First-principles data

Formula; Symmetry; Theory; Result; experiment
Ba4Mo2TcO12; R-3m; r2SCAN+U; "maximum on-site magnetic moment 1.60 μ_B; Js 0.00 T; min(E_non-FM) − EFM -8 meV per magnetic atom"; -
RhVOF4; P-1; r2SCAN+U; formation enthalpy -2.07 eV atom⁻¹; -
RbAuCl3; I4/mmm; HSEsol; magnetization M 0.00 μ_B/atom; -
Bi2Se3; P2_1/m; r2SCAN+rVV10; theoretical smallest direct gap 1.23 eV; Bi2Se3 (quintuple-layer structure, R-3m): band gap 0.3 eV (ARPES)